DFT results

gaseous VO2F, name: fluorodioxovanadium by PBE0-D3(BJ)//ωB97X-D3(BJ) (remark: not checked against measurements; the double hybrid and the other functionals disagree) -> vertical ionization energy 11.72 eV, adiabatic IP 11.25 eV, VDE (anion) 3.19 eV
breaking of the Si–C bond in Si(OH)3-CH2SiH3 (model cluster for SiC or SiCO) by aqueous HF, associative alternative to the lowest reaction path identified, at 1 M etchant with 2 more explicit waters by LC-ωPBE-D3(BJ)/SMD//B3LYP-D4 (remark: this method missed its lab check) -> Gibbs free energy barrier at 25 °C (largest rise from the reactants or any preceding minimum) 172.2 kJ mol⁻¹
gaseous MoOCl(NH2)⁺, doublet, cation of: amidochlorooxomolybdenum by ωB97X-D3(BJ) -> ZPE 0.837 eV, lowest harmonic vibrational frequency 86 cm^-1, highest harmonic vibrational frequency 3572 cm^-1
the reaction CH3C(CH3)N* → CH3C(CH2)N* + H* on Mo(110) by optB88-vdW//rev-vdW-DF2 (remark: not checked against measurements) -> reaction energy at infinite separation of the adsorbed species -0.56 eV
CHNH2 adsorbed on the Ni/Si termination of NiSi(111) by RPBE//rev-vdW-DF2 (remark: the same calculation in rev-vdW-DF2 missed its lab check) -> energy of formation from CH4(g), NH3(g) and H2(g) 1.21 eV
gas-phase protolysis Ni(CH2CHCH2)Cp + HI → NiCpI + CH3CHCH2 by transition-state theory with Eckart tunneling on PW6B95-D3(BJ)//ωB97X-D3(BJ) (remark: the same calculation in ωB97M-V missed its lab check on rates; needs a change of spin, so may be far slower) -> triplet-channel log₁₀[k∞(100 °C)/(cm³ molecule⁻¹ s⁻¹)] -19.7, triplet-channel log₁₀[k∞(200 °C)/(cm³ molecule⁻¹ s⁻¹)] -17.9, triplet-channel log₁₀[k∞(300 °C)/(cm³ molecule⁻¹ s⁻¹)] -16.8, triplet-channel log₁₀[k∞(400 °C)/(cm³ molecule⁻¹ s⁻¹)] -15.9
w-Al0.67Sc0.33N:B with B at 16.7% of cation sites, (0001) film, equibiaxial strain -3%, one SQS realization (Al24Sc16B8N48), single polarization domain by DFT-PBEsol (remark: not checked against measurements) -> elastic tensor component C11 286 GPa, elastic tensor component C12 164 GPa, elastic tensor component C13 131 GPa, elastic tensor component C33 245 GPa, elastic tensor component C44 71 GPa
Ru(0001) (clean surface), reaction Hf(NO3)4 → HfN4O12* (with its ring open) at a full inhibitor layer of acetic acid (bound by AcOH → C2H3O2* + ½ H2; 7.6 per nm²), 1.57 nm² periodic slab model by r2SCAN+rVV10 (remark: an inhibitor lifts off the surface, over an unknown barrier; includes a rearrangement of the surface; the inhibitors move aside, over an unknown barrier) -> reacting N···O separation at the transition state 1.67 angstrom, reacting N···Ru separation at the transition state 2.50 angstrom, reacting O···Ru separation at the transition state 1.87 angstrom
fluorinated m-HfO2(-111) (18.3 F/nm²) with adsorbed SO2, not dissociated, surface concentration 0.76E14 cm-2 by r2SCAN+rVV10 (remark: the surface is metastable, as it has a lower form; a bond of the surface opens) -> total Bader charge summed over the adsorbate atoms, net of nuclear charge 0.05 e, ΔE_vac on adsorption -0.53 eV
amorphous multicomponent oxide with In, Ga and Zn cations in a mole ratio of 1:1:2, O atom (bonded to 3 In and 1 Zn; 3.75 Å from the defect) at an O vacancy (charge 0; the missing O was bonded to 1 In and 2 Zn; nearest metals In at 1.8 Å, Zn at 1.8 Å, Zn at 2.2 Å, Zn at 2.8 Å and In at 3.4 Å) by HSE06 on r2SCAN geometries (remark: such values missed their lab check; a learned potential made the glass) -> ¹⁷O quadrupolar coupling constant C_Q -2.31 MHz
elementary step CH2NCH2* → CH2NCH* + H* on β-Mo2N(001) (Mo/N termination) by r2SCAN+rVV10//rev-vdW-DF2 (remark: the same calculation in rev-vdW-DF2 missed its lab check; the program warned about an electronic state) -> Ea from the adsorbed reactant 0.47 eV
magnesium-doped tetragonal ZrO2 (space group P42/nmc) with Mg on 6.25% of its cation sites and compensating vacancies on 3.12% of its O sites, epitaxially strained to the (001) plane of the polar phase at 0% biaxial strain, in its own lowest-energy orientation, single Zr30Mg2O62 SQS by DFT-PBEsol (remark: the same calculation in r2SCAN+rVV10 missed its lab check; the tetragonal cell is distorted, and is tetragonal only on average) -> average clamped static dielectric constant 39.0, static permittivity normal to the film at fixed strain, with its fourfold axis in the film's plane 44.5, ε_min^S (static, smallest principal value) 21.8, intermediate principal value of the clamped static dielectric tensor 44.5, highest principal static relative permittivity at constant strain 50.7
clean Si-Co-Si trilayer-terminated CoSi2(111), Cl atom (bonded to Si; one of 2 alike) of intact adsorbed SiCl2, coverage 0.91 × 10¹⁴ cm⁻² by PBEsol ΔSCF on r2SCAN+rVV10 geometries (remark: not checked against measurements) -> Cl 2p3/2 binding energy shift relative to Cl bonded to Si in gas-phase SiCl2 (work function of the adsorbate-free surface added) -1.96 eV
gaseous W(NtBu)⁺, quartet, cation of: (tert-butylimido)tungsten by ωB97X-D3(BJ) -> internuclear separation R(W–N) 1.675 angstrom
Cu (space group Fm-3m), Ti-Cl pair (Ti on Cu's site and Cl on Cu's site), 108-site supercell by DFT-r2SCAN (remark: not checked against measurements; only an order of magnitude, with no vibrational entropy) -> base-10 logarithm of the mass-action constant for pair formation at 100 °C (dilute solution, concentrations per host atom) 4.4, base-10 logarithm of the mass-action constant for pair formation at 400 °C (dilute solution, concentrations per host atom) 2.9
3C-carborundum (space group F-43m, cubic), point defect Cl_i, defect charge of +1 by DFT-HSE06 (remark: from a small supercell, whose images affect the defect strongly) -> d(Cl–C) to the closest C atom 1.65 angstrom, Cl–C stretching force constant for the nearest C atom 27.4 eV/Å², d(Cl–Si) to the closest Si atom 1.93 angstrom, Cl–Si stretching force constant for the nearest Si atom 25.6 eV/Å², 2nd shortest Cl-C interatomic distance around Cl 2.21 angstrom, radial Cl–C force constant kr (2nd closest neighbouring C atom) 7.5 eV/Å²
palladium cobalt oxide delafossite, r2SCAN-relaxed structure by r2SCAN + spin-orbit coupling + Boltzmann transport with a constant mean free path (remark: the same calculation in r2SCAN missed its lab check; the mean Hall coefficient's sign depends on the scattering that is assumed; so anisotropic that a polycrystal's value can lie far from the mean; numerically unsure, as it hardly conducts in one direction) -> ordinary Hall coefficient R0 at 295 K in a weak field parallel to a (negative for electron-like carriers) -1.54 ×10⁻¹⁰ m³/C, normal Hall coefficient at 295 K in a weak magnetic field parallel to c (negative for n-type conduction) -2.40 ×10⁻¹⁰ m³/C, orientation-averaged normal Hall coefficient at 295 K (low field, negative for n-type conduction) -1.83 ×10⁻¹⁰ m³/C
clean W(110) surface versus an a-SiO2 surface with 4.1 OH groups per nm², initial uptake of (cyclopentadienyl)tris(dimethylamido)hafnium after the inhibitor benzotriazole (100 Pa; a full layer wherever it stays), p_precursor = 10 Pa by transition-state theory on r2SCAN+rVV10 (no better than guessing on published processes) (remark: this method missed its lab check on sticking probabilities; first steps on ideal surfaces, not a film's selectivity; one patch of a glass that a learned potential made; the slab has a lower form; this approach missed its lab check on selectivity; uptake on SiO2 is rough; uptake on W(110) is rough) -> log10 of the W(110)/SiO2 uptake rate ratio at 150 °C -9.0, log10 of the W(110)/SiO2 uptake rate ratio at 250 °C -7.0, log10 of the W(110)/SiO2 uptake rate ratio at 350 °C -6.5
Al(iBu)3 adsorbed on hydroxylated α-Al2O3(0001), with 15.3 bridging OH per nm², not dissociated, surface concentration 0.73E14 cm-2 by HSE06-D3//r2SCAN+rVV10 (remark: not checked against measurements) -> adsorption energy, defined as E(adsorbate/surface) − E(surface) − E(free adsorbate) -1.98 eV
neutral Ni atom interacting with a neutral Ga atom in vacuum, state: lowest found, energy reference: free atoms by scalar-relativistic PBE0 (remark: not checked against measurements) -> interaction energy at a separation of 1.2 Å 34.39 eV, interaction energy at a separation of 1.3 Å 20.46 eV, interaction energy at a separation of 1.4 Å 11.91 eV, interaction energy at a separation of 1.5 Å 6.586 eV, interaction energy at a separation of 1.6 Å 3.274 eV, interaction energy at a separation of 1.8 Å 0.021 eV
moly disilicide (MoSi2), [1-10]-oriented step edge on the (110) face, C11b structure, unreconstructed, one layer high, from the vicinal (1 1 -1) surface with terraces 7.8 Å wide, third lowest-energy edge termination in PBEsol at midway chemical potentials, whose least coordinated atom is Mo with 5 neighbours, with 1 fewer Si atom per period than the crystal and its terraces would have by LDA on rescaled PBEsol geometries (remark: the same calculation in r2SCAN+rVV10 missed its lab check) -> formation energy per step period at the center of the chemical potential range bounded by the pure elements 1562 meV, step line energy at the midpoint of the chemical potential range bounded by the pure elements 347.3 meV/Å, step formation energy per period in the Mo-rich limit (μ_Mo of pure Mo) 1126 meV, step formation energy per period in the Si-rich limit (μ_Si of pure Si) 1998 meV
wurtzite AlN with Er on 4.17% of the cation sites, stress-free, one quasi-random Al46Er2N48 cell, single domain by DFT-PBEsol (remark: not checked against measurements) -> elastic tensor component C11 356 GPa, elastic tensor component C12 135 GPa, elastic tensor component C13 112 GPa, elastic tensor component C33 328 GPa, elastic tensor component C44 104 GPa
(10-10) face of AlN whose topmost Al atoms each carry one NH2 and whose topmost N atoms each carry one H, band of the Al-N stretch of NH2 bonded to Al (mixed with the motion of the slab's own bonds; one mode per cell) at the reacting site after the step N-H* + Hf(NEtMe)4 → N-Hf(NEtMe)3* + HNEtMe, slab model with a cell area of 0.9 nm² by DFT-PBEsol (remark: the product may have lower forms) -> mean bond distance of the stretching bonds 1.840 angstrom
F⁻-promoted aqueous Si-Si hydrolysis in Si(SiH3)(OH)2-SiH3 (Si cluster model), 3 additional explicit water molecules, 1 M etchant, associative mechanism by B3LYP-D4/C-PCM (remark: this method missed its lab check) -> free energy rise between the two structures that determine the ωB97M-V barrier (25 °C) 76.0 kJ mol⁻¹
inward diffusion of O at the Al-terminated Al3Ti(110) surface, the most weakly bound atom of an adsorbed layer of 5.7 O atoms/nm² (4 per cell), with the others left on the surface, from its most stable site on the surface to that up to 2.15 Å deep by rev-vdW-DF2 + harmonic transition-state theory (remark: not checked against measurements; metastable, as a structure with another adatom moved lies lower; the saddle leads to a state with another adatom moved) -> decimal logarithm of the rate constant k in reciprocal seconds at 200 °C 5.8, decimal logarithm of the rate constant k in reciprocal seconds at 300 °C 7.1, decimal logarithm of the rate constant k in reciprocal seconds at 400 °C 8.0
zinc-blende aluminium phosphide (space group F-43m, cubic) by r2SCAN+rVV10//rev-vdW-DF2 (remark: has imaginary modes; on a k-mesh that can miss the band edges) -> computed VBM–CBM gap 1.89 eV; vs measured: band gap = 2.45 eV (300 K, indirect absorption edge)
solid Ti(dme)Cl4, molecular crystal, space group I-42d, 4 formula units per primitive cell by PBE0-D4//rev-vdW-DF2 (remark: the same calculation in rev-vdW-DF2 missed its lab check on differences between like compounds) -> electronic sublimation energy (no vibrational corrections) 108.7 kJ mol⁻¹, enthalpy of sublimation at 298 K, estimated as the static sublimation energy minus 2RT 103.7 kJ mol⁻¹, DFT-D4 dispersion term in the electronic sublimation energy 82.7 kJ mol⁻¹
gallium(III) nitride (GaN), point defect Au_Ga, charge state +1, 3 unpaired electrons, free-carrier scattering neglected, defect concentration 1 × 10²⁰ cm⁻³ by PBEsol (partly with r2SCAN force constants) + T-matrix and Boltzmann transport (remark: the same calculation in r2SCAN missed its lab check on dopants that give free carriers; the defect's scattering is probably a little low; leaves out scattering by the defect's spin or reorientation; from a small supercell, whose images affect the defect strongly) -> phonon thermal conductivity normal to the c-axis at 300 K 85.3 W/(m K), κph(300 K) along c 84.2 W/(m K)
clean Si(001)-(2×1) under −3.0% biaxial strain, reaction SiH4(g) → SiH3* + H* (dissociative adsorption) at the two atoms of one dimer (bare Si and bare Si), 2.22 nm² simulation cell by transition-state theory on HSE06-D3(BJ)//r2SCAN+rVV10 (remark: r2SCAN+rVV10 missed its lab check on barriers) -> log10(rate/s⁻¹) per free site from the gas at 1 Torr, 400 °C 3.8, log10(rate/s⁻¹) per free site from the gas at 1 Torr, 600 °C 3.7, log10(rate/s⁻¹) per free site from the gas at 1 Torr, 800 °C 3.6, log10(rate/s⁻¹) per free site from the gas at 1 Torr, 1000 °C 3.6, log₁₀ of the first-order rate constant for reaction from the adsorbed state, in s⁻¹, at 400 °C 9.5, log₁₀ of the first-order rate constant for reaction from the adsorbed state, in s⁻¹, at 600 °C 10.1
ruthenium monosilicide (RuSi) (space group Pm-3m, cubic), point defect V_Ru by DFT-r2SCAN (remark: this method missed its lab check on diffusion in compounds) -> migration energy barrier 4.23 eV, activation enthalpy of diffusion, ΔHf + ΔHm, at stoichiometry and 300 °C 4.69 eV
dissociation of adsorbed Al(Me-amd)(C2H5)2 into adsorbed Al(C2H5)2 and adsorbed Me-amd on the Al/Ir-terminated (110) surface of IrAl, Me-amd: N,N'-dimethylacetamidinate by rev-vdW-DF2 (remark: this method puts whole depositions too far uphill) -> reaction energy at infinite separation of the adsorbed species -0.12 eV
gallium(III) arsenide (GaAs), point defect Mg_Ga, defect charge of -1 by DFT-HSE06 -> on-site IFC of Mg (isotropic) 7.6 eV/Å²